Simulation summary

PBEsol predicts that LiInTe2 (Fd-3m) has an E_f of -0.51 eV atom⁻¹.
r²SCAN gives rhombohedral ScInO3 (No. 161) (remark: doubtful: it includes the strain energy of another functional's geometry) an E_f of -2.84 eV atom⁻¹.
PBEsol predicts that monoclinic Mg5HgSTe5 (No. 8) has an E_f of -0.78 eV atom⁻¹.
r²SCAN gives tetragonal LaMnAg2 (No. 123) (remark: doubtful: it includes the strain energy of another functional's geometry) an E_f of -0.06 eV atom⁻¹.
MACE-MPA-0 (machine-learned potential) gives Nb4AlC3 MAX phase an E_f of -0.58 eV atom⁻¹.
PBE predicts that monoclinic IrCoNi2Si8 (No. 10) has an E_f of -0.43 eV atom⁻¹.
r²SCAN+rVV10 predicts that β-Si3N4 has an E_f of -1.34 eV atom⁻¹. In the lab, it shows a formation enthalpy of -828 kJ/mol (powder, 298.15 K, fluorine combustion calorimetry).
r²SCAN predicts that GdGaO3 (R3c) has an E_f of -2.90 eV atom⁻¹.
SevenNet-l3i5 (machine-learned potential) predicts that trigonal In2NP (No. 156) has an E_f of 0.06 eV atom⁻¹.
PBEsol gives tetragonal Sr5Si3 (No. 140) (remark: doubtful: it includes the strain energy of another functional's geometry) an E_f of -0.42 eV atom⁻¹. As measured, it has a formation enthalpy of -350 kJ/mol (powder, 298 K, Knudsen effusion mass spectrometry and weight loss).
PBEsol gives orthorhombic Ni2CuAg (No. 38) an E_f of 0.18 eV atom⁻¹.
PBE gives Nb2CS MAX phase (No. 194) (remark: doubtful: it includes the strain energy of another functional's geometry) an E_f of -0.87 eV atom⁻¹.